| Compound | Symmetry | System | Theory | Result | observed |
|---|---|---|---|---|---|
| diamond cubic silicon | Fd-3m, #227 | complex of N at a substitutional site and the O interstitial (N(Si)–O(i)), charge 0, spin 1/2, about C1 symmetry | HSE06 | net spin on all the N atoms 0.06 electrons; net spin on all the O atoms 0.01 electrons; net spin on all the Si atoms 0.93 electrons | - |
| SrGa2 (strontium digallide) | P6/mmm, #191 | - | r2SCAN | lattice constant a 4.313 Å; lattice constant c 4.782 Å | a = 4.348, c = 4.736 Å (Guinier powder XRD) |